Simulation summary

MgSiPAs in R3m (-1.5% biaxial strain in the (0001) plane) was studied in LAK, where its DOS within ~0.2 eV of E_F equals 0.186 states/eV per atom, its mean Fermi velocity ⟨v_F⟩ equals 2.756 10⁵ m/s, its ΔE vs. the undeformed cell equals 4.286 meV/atom and its mean biaxial stress (tension positive) equals -1.974 GPa. Within r2SCAN+D3(BJ), NbSn₂S₅Se in P3m1 is found to have an average volume per atom of 22.2 Å³ per atom. Within PBE, Y₂TaNbO₈ in C222 (external pressure of 6 GPa) is found to have an average volume per atom of 14.4 Å³ per atom. Within optB88-vdW, NbTi₂MoS₈ in P6̄m2 (uniaxial strain ε = -1.6% along [112̄0]) is found to have a DOS within ~0.4 eV of E_F of 0.374 states/eV per atom. Within PBE, BaSrRu₂O₆ in Imm2 (+2.25% shear, axes [001] and [100]) is found to have a DOS within ~0.2 eV of E_F of 0.394 states/eV per atom, a spin polarisation in the vicinity of the Fermi level of -39.43 %, a highest spin moment of any atom of 1.329 μ_B, a ΔE vs. the undeformed cell of 1.075 meV/atom and a shear stress of 1.296 GPa. Within PBEsol, Pb₂ZrTiO₆ in P4mm (uniaxial strain ε = +1.5% along [100]) is found to have an average volume per atom of 13.4 Å³ per atom. Within PBEsol, InAlPSb in P3m1 is found to have a lattice parameter a of 4.248 Å, a c lattice constant of 6.967 Å, a ρ_calc of 4.492 g/cm3, a mean distance to the closest neighbouring atom of 2.492 Å, a shortest Sb nearest-neighbour distance of 2.634 Å and a longest center-to-vertex distance in the Sb coordination polyhedron of 2.814 Å. Within PBEsol, Nb₂TiVSi₄ in Pmm2 (uniaxial strain ε = +2.4% along [100]) is found to have a DOS within ~0.2 eV of E_F of 0.539 states/eV per atom, a ΔE vs. the undeformed cell of 1.553 meV/atom and a uniaxial tensile stress (negative in compression) of 0.631 GPa. In2NAs in R3m was studied in PBE (remark: doubtful), where its c-axis Drude plasma frequency equals 1.399 eV and its ρ_0 × λ (∥ c) equals 118.3 10⁻¹⁶ Ω m². Within PBE, Ga₂PAs in Cm is found to have a ΔH_f of -0.37 eV atom⁻¹. Within PBE, a freestanding sheet of TaWS₂Se₂ (ε_yy = +1.6%, other strain components zero, y in-plane and ⊥ shortest lattice vector) (remark: doubtful) is found to have a work function Φ of 5.55 eV. NaMoS₃ in Pm3̄m was studied in RPBE+SOC, where its DOS within ~0.2 eV of E_F equals 0.521 states/eV per atom. In experiments on unstrained BN (P63/mmc), the volume is 9.04 Å³/atom (diffraction). Within rev-vdW-DF2, h-BN in P63/mmc (-3% biaxial strain in the (0001) plane) is found to have an average volume per atom of 8.4 Å³ per atom. Ge₅SiN₈ in R3̄m (+3% biaxial (0001) strain at constant perpendicular cell length) was studied in HSE06@PBE, where its theoretical lowest direct band-gap energy E_dir equals 2.842 eV. Within PBE+D3(BJ), NbMoS₃Se in P3m1 (external pressure of 6 GPa) is found to have a DOS within ~0.2 eV of E_F of 0.422 states/eV per atom. Within MACE-MPA-0 (machine-learned potential), B2 PdAl (+1% biaxial (110) strain at constant perpendicular cell length) is found to have a ΔE vs. the undeformed cell of 2.880 meV/atom and a mean biaxial stress (tension positive) of 3.107 GPa. Within PBEsol, SrMgF₄ in P4/mmm is found to have a ΔH_f of -3.56 eV atom⁻¹. KNaTa₂S₆ in P4/mmm (external pressure of 8 GPa) was studied in PBEsol, where its dilatation ΔV/V equals -7.299 %. Within PBEsol, TiO₂(B) (+2.4% biaxial (001) strain at constant perpendicular cell length) is found to have a ΔE vs. the undeformed cell of 18.02 meV/atom and a mean biaxial stress (tension positive) of 9.665 GPa. Sc2InAlN4 in Pmmm (-1.5% biaxial strain in the (001) plane) was studied in PBEsol, where its theoretical bandgap energy equals 0.70 eV. When SnOS (phase not stated) is measured, the density is 5.31 g/cm³ (experimental, not X-ray). Within PBE, SnOS in P213 is found to have a ρ_calc of 5.657 g/cm3, a lattice parameter a of 5.807 Å and an average of the 3 shortest interatomic distances from the Sn site of 2.141 Å. When CsPbBr3 (Pm-3m) is measured, a = 5.874 Å (cubic perovskite). When CsPbBr3 (orthorhombic, Pnma) is measured, the density is 4.86 g/cm³. Within PBE, cubic CsPbBr₃ is found to have a lattice parameter a of 6.010 Å, a ρ_calc of 4.434 g/cm3, a mean distance to the closest neighbouring atom of 3.254 Å, a shortest Cs nearest-neighbour distance of 4.250 Å and a longest center-to-vertex distance in the Cs coordination polyhedron of 4.250 Å. Within rev-vdW-DF2, Al₂B₂N₃As in Pmm2 is found to have a harmonic mean of the directional hole effective masses of 0.671 mₑ. Experimentally, unstrained ZnS (F-43m) has a = 5.41 Å (quoted from Landolt-Börnstein). Experimentally, unstrained ZnS (α, cubic, F-43m) has a density of 4.09 g/cm³ (293 K). zinc-blende ZnS ((111) in-plane biaxial strain of -1%) was studied in PBEsol, where its lattice parameter a equals 5.331 Å, its ρ_calc equals 4.274 g/cm3, its mean distance to the closest neighbouring atom equals 2.306 Å, its shortest Zn nearest-neighbour distance equals 2.306 Å, its longest center-to-vertex distance in the Zn coordination polyhedron equals 2.314 Å and its relative change in the (111) interplanar spacing equals 0.671 %.